First-principles data

Compound; Space group; Case; Method; Remark; Result; measured
Pb3Bi2S6; Cmcm; -; OFR2; -; "shear modulus (isotropic average) 15.2 GPa; polycrystalline Young's modulus E 41.6 GPa; isotropic Poisson's ratio 0.371; elastic stiffness c11 96.1 GPa; elastic stiffness c12 41.2 GPa; elastic stiffness c13 31.9 GPa"; -
pyrite-type OsTe2; -; -; optB88-vdW; -; mean atomic volume 22.9 Å^3/atom; volume 21.81 Å³/atom (diffraction)
cubic AlP; -; -; HSE06+D3; -; "elastic stiffness c33 143 GPa; elastic stiffness c44 67.4 GPa; elastic stiffness c66 67.4 GPa"; -
o-SiP; -; -; r²SCANh; -; mean atomic volume 21.8 Å^3/atom; volume 20.64 Å³/atom (293 K, diffraction)
trippkeite CuAs2O4; -; -; r²SCAN, Reuss's bound, as under hydrostatic pressure; -; K0 30 GPa; -
Lu2O3; Ia-3; -; r²SCAN+D3; -; K0 166 GPa; bulk modulus 139 GPa (293 K)
Dy2O3; Ia-3; -; r²SCAN0; -; lattice parameter a 10.562 Å; a = 10.67 Å (cubic)
Sr2CdGe2OS6; P-421m; -; PBE+D3; -; mean atomic volume 23.8 Å^3/atom; -
LaOBr; P4/nmm; -; r²SCAN+D3; -; mean atomic volume 21.3 Å^3/atom; volume 21.31 Å³/atom (diffraction)
demicheleite-(Cl) (BiSCl); Pnma, orthorhombic; -; HSEsol; -; theoretical minimum vertical gap between the valence and conduction bands 2.68 eV; band gap 1.89 eV (SbSI type)
huntite-type GdFe3(BO3)4; -; -; PBE0; -; formation enthalpy -2.40 eV atom⁻¹; -
hexagonal CdS; -; -; RPBE; -; K0 47 GPa; bulk modulus 59 GPa (hexagonal, 293 K, polycrystal average from single-crystal data)
rhombohedral AgTaO3; R3c, rhombohedral; based on the r2SCAN crystal structure; G0W0 from r²SCAN; -; theoretical electronic band gap 3.69 eV; -
calcium magnesium silicide CaMgSi; Pnma, orthorhombic; -; r²SCANh; -; mean atomic volume 22.8 Å^3/atom; volume 22.68 Å³/atom (100 K, diffraction)
cubic Laves phase CaAl2; -; -; AM05; -; formation enthalpy -0.31 eV atom⁻¹; formation enthalpy -100 kJ/mol, or -0.346 eV/atom
omeiite (OsAs2); -; based on the r2SCAN crystal structure; r²SCAN with independent particles and HSE06's gap, where absorption reaches 1 per μm; by direct transitions alone, 0.32 eV above the indirect gap; theoretical Eg^opt 1.60 eV; optical gap 0.9 eV (at 300 K, by optical reflection, on a polycrystal)
Ag2GeS3; Cmc21; -; HSE06+D3; -; "lattice parameter a 11.653 Å; lattice constant b 6.981 Å; c-axis lattice parameter 6.356 Å"; a = 11.79, b = 7.075, c = 6.342 Å (powder XRD refinement, on the paper's own axes)
CeTe3; Cmcm; -; r²SCAN+rVV10; -; crystal cohesive energy 4.14 eV atom⁻¹; -
skutterudite CoAs3; -; -; rev-vdW-DF2; -; mean atomic volume 17.4 Å^3/atom; volume 17.20 Å³/atom (diffraction)
Heusler Mn2VAl; Fm-3m; -; vdW-DF3-opt2; -; mean atomic volume 12.0 Å^3/atom; -
pyrite FeS2; -; -; DFT-r2SCAN; -; net spin moment 0.00 μ_B/atom; -
intermetallic CaBi2; Cmcm, orthorhombic; -; rVV10; -; mean atomic volume 31.9 Å^3/atom; volume 30.82 Å³/atom (diffraction)
perovskite KMgF3; Pm-3m; -; PBE0; without LO-TO splitting; highest-frequency Γ mode without LO–TO splitting 445 cm^-1; highest zone-centre phonon 457 cm⁻¹ (at room temperature, by far-infrared reflectivity, on a single crystal)
rocksalt EuS; -; -; optB86b-vdW; -; zone-centre transverse optical phonon frequency 214 cm^-1; zone-centre TO phonon 178 cm⁻¹ (300 K)
thallium sulfide Tl2S; R3, rhombohedral; -; DFT-r2SCAN; -; formation enthalpy -0.44 eV atom⁻¹; Tl2S (anti-CdI2 type): formation enthalpy -97 kJ/mol
γ-CuI; F-43m, cubic; -; r²SCAN+D4; -; ε(0) 7.0; static permittivity 6.5 (experimental value quoted from Hanson et al.)
Bi2Ge3O9; P63/m, hexagonal; -; r²SCAN+D4; -; theoretical minimum vertical gap between the valence and conduction bands 3.71 eV; -
CrOCl; Pmmn, orthorhombic; structure optimized with r2SCAN+rVV10+U; G0W0 from r²SCAN+U; -; theoretical electronic band gap 3.38 eV; band gap 2.8 eV
PbFCl-type BaClF; -; -; LAK; -; "elastic stiffness c33 68.8 GPa; elastic stiffness c44 21.8 GPa; elastic stiffness c66 25.4 GPa"; C33 65.6 GPa (sound velocities), C44 20.4 GPa (sound velocities), C66 23.8 GPa (sound velocities)
layered LiVO2; R-3m, rhombohedral; -; optB88-vdW; -; theoretical electronic band gap 0.00 eV; -
pyrochlore La2Hf2O7; Fd-3m, cubic; -; PBE+D3; -; formation enthalpy -3.60 eV atom⁻¹; -
Cr3C2; Pnma; -; MACE-MPA-0 (a learned potential that was trained on PBE), at its own relaxed structure and not DFT's; -; mean atomic volume 8.6 Å^3/atom; volume 9.02 Å³/atom (diffraction)